Simulation summary

Formula, Symmetry, System, Method, Result, lab value
V₄WN₅, #187, -, GGA-PBE, ρ 8.45 g cm⁻³; ΔE vs. competing phases 26 meV atom⁻¹; cohesive energy E_c 6.61 eV/atom; DOS at E_F 0.25 per eV per atom, -
SrMgScF₇, #36, -, r2SCAN+rVV10, bulk elastic modulus 66 GPa, -
LuBi₃O₄Se₂, #38, -, HSE06+D3, volume per atom 17.2 Å^3/atom, -
YCuS₂, #19, -, HSE, "theoretical smallest direct band-gap energy E_g,dir 2.33 eV", -
Ra₂BiTaO₆, #139, -, HSE, volume per atom 16.3 Å^3/atom, -
double perovskite Ba₂MnMoO₆, -, -, HSE, net magnetization 0.00 μB per atom, -
NaBaTaReO₆, #216, -, r²SCAN, highest magnetic moment on any atom 1.25 μB; spontaneous magnetization 0.00 T; abs((N_↑ − N_↓)/(N_↑ + N_↓)) at E_F 0.0 %; energetic preference for ferromagnetism over the lowest-lying alternative ordering -198.4 meV per magnetic atom, -
CrThO₄, #141, -, r2SCAN+U+rVV10, highest magnetic moment on any atom 1.50 μB; spontaneous magnetization 0.00 T; energetic preference for ferromagnetism over the lowest-lying alternative ordering -2 meV per magnetic atom, -
Rb₂TlSb, #225, -, r2SCAN+rVV10, ρ 5.37 g cm⁻³; ΔE vs. competing phases 152 meV atom⁻¹; cohesive energy E_c 1.98 eV/atom, -
Mn₂Ni₂Cu, #107, -, r²SCAN, shear modulus G 75.1 GPa; Young's modulus E 195 GPa, -
TiAsSe, #71, -, r²SCAN, ρ 6.19 g cm⁻³; ΔE vs. competing phases 21 meV atom⁻¹; cohesive energy E_c 4.34 eV/atom; DOS at E_F 0.16 per eV per atom, -
NaLiO, #215, -, HSE, theoretical energy gap 4.68 eV, -
LaZr₆S₈, #148, -, GGA-PBE, net magnetization 0.00 μB per atom, -
Li8N2Se, I41md, -, r²SCAN, volume per atom 11.1 Å^3/atom, -
LaFeAsO, P4/nmm, "double counting: following, kelvin: 600", "PBEsol+DMFT at 600 K, paramagnetic", "theoretical paramagnetic-phase band gap from dynamical mean-field theory 0.0 eV; largest long-time local moment (z component, paramagnetic DMFT) 2.9 μB; largest single-axis instantaneous local moment from dynamical mean-field theory 3.09 μB", -
Fe₃GeO₆, #1, -, r2SCAN+U, E_f -1.71 eV/atom, -
Nb₃Co₃Sb₄, #220, -, r2SCAN+rVV10, shear modulus G 56 GPa; Young's modulus E 151 GPa, -
FeAl₂I₈, #12, -, r2SCAN+U+rVV10, net magnetization 0.00 μB per atom, -
KMnHO, Cmce, -, r2SCAN+rVV10, ρ 3.04 g cm⁻³; ΔE vs. competing phases 15 meV atom⁻¹; cohesive energy E_c 3.51 eV/atom, -
LaPt₂O₄, #88, -, GGA-PBE, volume per atom 13.5 Å^3/atom, -
MnPdSn, #216, -, r2SCAN+rVV10, ρ 7.91 g cm⁻³; ΔE vs. competing phases 33 meV atom⁻¹; cohesive energy E_c 4.15 eV/atom; DOS at E_F 0.56 per eV per atom, -
Ga(NO₂)(NO₃)₄, #5, -, r2SCAN+rVV10, volume per atom 12.1 Å^3/atom, "volume 12.78 Å³/atom (173 K, diffraction)"
HfPt₂, #139, -, r²SCAN, net magnetization 0.00 μB per atom, -
NaAuSe2, P4/mbm, -, HSEsol, theoretical energy gap 1.22 eV, -
K₂MnP, #129, -, GGA-PBE, ρ 1.86 g cm⁻³; ΔE vs. competing phases 17 meV atom⁻¹; cohesive energy E_c 2.61 eV/atom; DOS at E_F 0.41 per eV per atom, -
RbAuTe₂, #127, -, r2SCAN+rVV10, net magnetization 0.00 μB per atom, -
Ba3MgNb2O9, P-3m1, -, r²SCAN, E_f -3.21 eV/atom, -
Ba₂CoFeO₆, #12, -, r2SCAN+U, E_f -2.03 eV/atom, -
Rb₂MnF₄, #121, -, r2SCAN+U, highest magnetic moment on any atom 4.04 μB; spontaneous magnetization 0.31 T; energetic preference for ferromagnetism over the lowest-lying alternative ordering 0.0 meV per magnetic atom, -
K₂CuAuBr₆, #4, -, r2SCAN+rVV10, highest magnetic moment on any atom 0.42 μB; spontaneous magnetization 0.00 T, -
NaZnP, #129, -, "r2SCAN, of the electrons alone", refractive index (RI) 2.797; birefringence Δn 0.449, -
PtBe₅, #216, -, the RPA on formation and cohesion (on PBEsol's orbitals), ACFDT-RPA formation energy -0.48 eV/atom, -